Task: estimate the DFT (PBE) result for MgCo<sub>6</sub>Ge<sub>3</sub>Si<sub>3</sub> (space group P-6m2) ((0001)-plane biaxial strain: +2.4%).
Answer: density of states within about 0.4 eV of the Fermi level 0.543 states/eV per atom, energy relative to the unstrained cell 14.96 meV/atom and mean in-plane stress, positive in tension 7.800 GPa

Task: estimate the DFT (PBEsol) result for FeCo<sub>3</sub> (space group Pm-3m).
Answer: density of states within about 0.2 eV of the Fermi level 1.061 states/eV per atom, spin polarisation near the Fermi level -64.99 % and largest spin moment on one atom 2.584 μB

Q: What does r2SCAN meta-GGA give for WMo2Si6 (space group C222) (-1.6% uniaxial strain along [001])?
A: The lattice constant a is 4.607 Å, the lattice constant b is 7.973 Å, the lattice constant c is 6.484 Å, the density is 7.590 g/cm³, the mean distance to the nearest neighbour is 2.528 Å and the shortest distance from Si to its first shell of neighbours is 2.518 Å.

When AgBr (Fm-3m) is measured, the shear modulus is 8.89 GPa (rock salt, 298 K, Hill average of single-crystal constants, ultrasonic pulse), the Young's modulus is 24.7 GPa, the C11 is 56.3 GPa (bromyrite, single crystal, 299 K), the C12 is 33 GPa (rock-salt, single crystal, 300 K), the C44 is 7.2 GPa (300 K) and the Poisson's ratio is 0.399 (rock salt, single crystal, 300 K, Hill average of measured single-crystal constants, ultrasonic pulse).
Q: What does PET-OMAD-S (machine-learned potential) give for rock-salt AgBr (space group Fm-3m) (started as rocksalt)?
A: The shear modulus (Hill average) is 9.37 GPa, the Young's modulus (Hill average) is 26.48 GPa, the elastic constant C11 is 74.33 GPa, the elastic constant C12 is 38.92 GPa, the elastic constant C44 is 5.94 GPa and the Poisson's ratio (Hill average) is 0.413.

When unstrained K2PdCl4 (P4/mmm) is measured, the optical gap is 1.83 eV (single crystal, 8 K, optical absorption).
Task: estimate the rev-vdW-DF2 result for K2PdCl4 (space group P4/mmm) (+1.5% biaxial strain in the (001) plane).
Answer: theoretical smallest direct gap 1.251 eV

Task: estimate the PBEsol+D3(BJ) result for Ga<sub>2</sub>BAsSb<sub>2</sub> (space group P3m1) (remark: doubtful).
Answer: density of states within about 0.2 eV of the Fermi level 0.037 states/eV per atom

Q: What does optB88-vdW give for WTaSe2Te2 (space group P3m1) (at 8 GPa)?
A: The volume is 21.9 Å³ per atom.

Task: estimate the GFN1-xTB (tight binding) result for a 2D sheet of ordered Mo<sub>0.5</sub>W<sub>0.5</sub>S<sub>2</sub> (in-plane ε<sub>xx</sub> = ε<sub>yy</sub> = +1.5%).
Answer: lowest optical phonon at the zone centre (negative if imaginary) 112.2 cm⁻¹